Calculated properties

r²SCAN+U run on CuMnVO₄ (Cmcm, No. 63) finished: mean phonon frequency (Cu) = 105 cm-1, mean phonon frequency (Mn) = 179 cm-1, mean phonon frequency (V) = 388 cm-1, mean phonon frequency (O) = 414 cm-1
r2SCAN run on permingeatite (Cu₃SbSe₄) finished: mean phonon frequency = 134 cm-1, Debye temperature of the mean phonon frequency = 258 K, widest phonon gap = 6 cm-1, zero point energy = 25.0 meV/atom, isochoric specific heat at 298 K = 0.305 J/(g K) [measured: Debye temperature = 238 K (polycrystal, 96.6% dense, from elastic constants, from sound velocities measured at room temperature)]
r²SCAN+U run on FrLuMo2O8 (P-3m1) finished: mean phonon frequency (Fr) = 41 cm-1, mean phonon frequency (Lu) = 131 cm-1, mean phonon frequency (Mo) = 304 cm-1, mean phonon frequency (O) = 413 cm-1
r²SCAN+U run on FeSnF₆ (P1̄, No. 2) finished: mean phonon frequency (Fe) = 215 cm-1, mean phonon frequency (Sn) = 219 cm-1, mean phonon frequency (F) = 295 cm-1
r²SCAN+rVV10 run on LiCSO₃F₃ (P2₁/c, No. 14) finished: mean phonon frequency (Li) = 411 cm-1, mean phonon frequency (C) = 968 cm-1, mean phonon frequency (S) = 677 cm-1, mean phonon frequency (O) = 497 cm-1, mean phonon frequency (F) = 379 cm-1
r2SCAN run on Cu₄HfSe₄ (I4̄2m, No. 121) finished: mean phonon frequency (Cu) = 115 cm-1, mean phonon frequency (Hf) = 143 cm-1, mean phonon frequency (Se) = 158 cm-1
r2SCAN run on CaRuO₄ (I4₁/amd, No. 141) finished: mean phonon frequency (Ca) = 199 cm-1, mean phonon frequency (Ru) = 232 cm-1, mean phonon frequency (O) = 389 cm-1
r²SCAN+U run on CaLa₂VO₆ (P2₁/c, No. 14) finished: mean phonon frequency (Ca) = 271 cm-1, mean phonon frequency (La) = 125 cm-1, mean phonon frequency (V) = 305 cm-1, mean phonon frequency (O) = 375 cm-1
r2SCAN run on MgCu₄In (F4̄3m, No. 216) finished: mean phonon frequency (Mg) = 208 cm-1, mean phonon frequency (Cu) = 157 cm-1, mean phonon frequency (In) = 103 cm-1
r2SCAN run on MgZnGe₂O₆ (C2/c, No. 15) finished: mean phonon frequency (Mg) = 328 cm-1, mean phonon frequency (Zn) = 167 cm-1, mean phonon frequency (Ge) = 299 cm-1, mean phonon frequency (O) = 483 cm-1
r²SCAN+U run on MgNiPdO₄ (Imma, No. 74) finished: mean phonon frequency = 388 cm-1, Debye temperature of the mean phonon frequency = 744 K, widest phonon gap = 0 cm-1, zero point energy = 72.2 meV/atom, isochoric specific heat at 298 K = 0.509 J/(g K)
r2SCAN run on GdFeO3-type SrRuO₃ finished: mean phonon frequency = 305 cm-1, Debye temperature of the mean phonon frequency = 585 K, widest phonon gap = 82 cm-1, zero point energy = 56.7 meV/atom, isochoric specific heat at 298 K = 0.430 J/(g K) [measured: Debye temperature = 448 K (polycrystal, from elastic constants, speeds of sound)]
r2SCAN run on Mg₆GeO₈ (Fm3̄m, No. 225) finished: mean phonon frequency (Mg) = 344 cm-1, mean phonon frequency (Ge) = 298 cm-1, mean phonon frequency (O) = 471 cm-1
r2SCAN run on LiEuO₂ (Pnma, No. 62) finished: mean phonon frequency = 302 cm-1, Debye temperature of the mean phonon frequency = 580 K, widest phonon gap = 54 cm-1, zero point energy = 56.2 meV/atom, isochoric specific heat at 298 K = 0.429 J/(g K)
r2SCAN run on SrCuSeF (P4/nmm, No. 129) finished: mean phonon frequency (Sr) = 131 cm-1, mean phonon frequency (Cu) = 85 cm-1, mean phonon frequency (Se) = 139 cm-1, mean phonon frequency (F) = 259 cm-1
r2SCAN run on Ba2ZrTiN4 (P4mm) finished: mean phonon frequency (Ba) = 95 cm-1, mean phonon frequency (Zr) = 237 cm-1, mean phonon frequency (Ti) = 320 cm-1, mean phonon frequency (N) = 429 cm-1